Calculations on the Pb(Bi) defect in demicheleite-(I) (bismuth sulfoiodide) [Pnma, No. 62] (1/8 substitution) with r2SCAN+D3(BJ) yield a unit-cell edge length a of 8.627 angstrom, a b-axis length of 4.153 angstrom, a lattice parameter c of 10.38 angstrom, an average distance from the dopant site to its 3 nearest neighbors of 2.828 angstrom and a ΔV/V (per-atom volumes) of -0.319 %.

With r2SCAN, we obtain for a (110) slab of rocksalt lead selenide (slab thickness = 6.6 Å) an average nearest-neighbor distance ⟨dNN⟩ of 3.011 angstrom, a separation of the film's two opposite outermost atomic planes of 4.176 angstrom and a minimum atomic pair distance r_min of 3.000 angstrom.

Calculations on InSbSeTe₂ [R3m, No. 160] with PET-MAD-S 1.6+D3(BJ) (machine-learned potential) yield a cell volume per atom of 29.7 Å³ per atom.

Calculations on TiNiAl₂ [I4/mmm, No. 139] with MACE-MPA-0 (machine-learned potential) yield a cell volume per atom of 13.8 Å³ per atom.

With PET-MAD-S 1.6 (machine-learned potential), we obtain for the (010) surface of FeB-type TiSi [Pnma] (3.6 Å film) a surface formation energy of 1.99 J m⁻².

With HSE06+D3(BJ), we obtain for a (010) slab of LiAsSe₂ [Cc, No. 9] (slab thickness = 13.5 Å) a calculated VBM–CBM gap of 1.10 eV. Experiment gives bulk LiAsSe2 (Cc) a band gap of 1.11 eV (powder).

With r2SCAN, we obtain for a (100) slab of Z-phase NbCrN (slab thickness = 7.5 Å) (remark: doubtful: it includes the strain energy of another functional's geometry) a surface formation energy of 2.86 J m⁻².

With rSCAN, we obtain for the (010) surface of KSb2 [C2/m] (8.4 Å film) an EA of 3.61 eV.

With PET-OMat-S (machine-learned potential), we obtain for the neutral Mg(Zn) defect in Mg₂ZnO₃ [Pmmm, No. 47] (48-atom supercell, referenced to the pure elements) a defect formation energy of -2.81 eV.

With r2SCAN+rVV10, we obtain for a (001) slab of Na₄IrO₄ [I4/m, No. 87] (slab thickness = 9.4 Å) (remark: doubtful: it includes the strain energy of another functional's geometry) a surface formation energy of 0.68 J m⁻².

Calculations on ZrWN₂ [P6̄m2, No. 187] with r2SCAN yield a mean density of states in a window of roughly ±0.4 eV centred on EF of 0.356 states/eV per atom.

Calculations on a (110) slab of cubic lithium antimonide (slab thickness = 18.5 Å) with PBEsol (remark: doubtful: it includes the strain energy of another functional's geometry) yield a surface formation energy of 0.61 J m⁻².

Calculations on the neutral V(N) defect in HfNbCN [P4/mmm, No. 123] (calculated in a cell of 32 atoms) with PBE yield a mean radial shift ⟨Δr⟩ of the defect's first neighbours (negative if inward) of 0.035 angstrom and a maximum change in position of a host atom of 0.051 angstrom.

With revPBE, we obtain for a (112̄0) slab of ordered In₀.₅Al₀.₅P₀.₅Sb₀.₅ [R3m, No. 160] (slab thickness = 6.4 Å) an EA of 4.66 eV.

With PBEsol, we obtain for the (110) surface of CsCl-type RbBr [Pm-3m] (8.6 Å film) an E_vac − E_VBM of 5.13 eV.

With PBEsol, we obtain for the neutral Hᵢ defect in ordered Ga₀.₅Al₀.₅N [Pmc2₁, No. 26] (calculated in a cell of 32 atoms) a maximum change in position of a host atom of 0.043 angstrom.

With r2SCAN, we obtain for a (100) slab of rutile germanium dioxide [P4₂/mnm, No. 136] (slab thickness = 8.9 Å) a surface formation energy of 1.19 J m⁻².

Calculations on C substituting for N (next to 3 Al and 1 Ga) in InGa3Al2N6 [Cm] (1 in 18) with r2SCAN yield a unit-cell edge length a of 11.88 angstrom, a b-axis length of 3.227 angstrom, a lattice parameter c of 7.665 angstrom, an average distance from the dopant site to its 4 nearest neighbors of 1.979 angstrom and a ΔV/V (per-atom volumes) of 0.942 %.

Calculations on CuPt-ordered Ga2AsSb [R3m] with LDA (remark: doubtful: it includes the strain energy of another functional's geometry) yield a ΔHf of -0.17 eV per atom.

With PBE, we obtain for ordered Na₀.₅Li₀.₅ScTe₂ [P4/mmm, No. 123] (remark: doubtful: the average over energy may be far from the value at the Fermi level itself, and can even change the other way) a mean density of states in a window of roughly ±0.4 eV centred on EF of 0.224 states/eV per atom.

With revPBE, we obtain for ordered Si₀.₅Ge₀.₅O₂ [C222₁, No. 20] (remark: doubtful: it includes the strain energy of another functional's geometry) a ΔHf of -1.84 eV per atom.

Calculations on a (001) slab of B-tantalum pentoxide [C2/c, No. 15] (slab thickness = 8.1 Å) with PBEsol yield an E_vac − E_VBM of 8.35 eV.

Calculations on a (001) slab of ordered Si₀.₅Ge₀.₅ [C2/c, No. 15] (d_slab = 8.3 Å, hydrogen termination) with HSE06@PBE yield a calculated VBM–CBM gap of 2.07 eV. Experimentally, Si0.5Ge0.5 (alloy, amorphous) has an optical gap of 1.45 eV (film, hydrogenated a-Si,Ge:H, about 50 at.% Ge, glow discharge, Tauc plot).

Calculations on the (0001) surface of rhombohedral Sb [R-3m] (11.0 Å film) with r2SCAN yield a mean density of states in a window of roughly ±0.2 eV centred on EF of 0.074 states/eV per atom.

With LDA, we obtain for a 2D sheet of GeIn₂Te₄ [R3̄m, No. 166] (1 ML) a mean density of states in a window of roughly ±0.2 eV centred on EF of 0.232 states/eV per atom.

Calculations on the Ge(N) defect in a sheet of boron nitride (1/16 substitution) with LDA (remark: doubtful) yield an E_vac − E_VBM of 5.39 eV.

With r2SCAN, we obtain for the (001) surface of scheelite-type LuVO4 [I41/a] (5.5 Å film) a surface formation energy of 0.83 J m⁻².

Calculations on the (100) surface of HfZrO4 [P21] (5.1 Å film) with r2SCAN yield an EA of 3.64 eV.

Calculations on a neutral Cd vacancy in CdZn2Se3 [P63mc] (48-atom cell, from the pure elements) with r2SCAN (remark: doubtful) yield a defect formation energy of 3.28 eV.

Calculations on a (010) slab of LaCN₂Cl [P2₁/m, No. 11] (slab thickness = 4.0 Å) with PBEsol yield an EA of 2.81 eV.

With MACE-MPA-0 (machine-learned potential), we obtain for CsBa₂ [P6₃/mmc, No. 194] a cell volume per atom of 79.9 Å³ per atom.

Calculations on a (010) slab of yttrium scandate [P2₁/m, No. 11] (slab thickness = 3.7 Å) with WC yield an EA of 1.31 eV.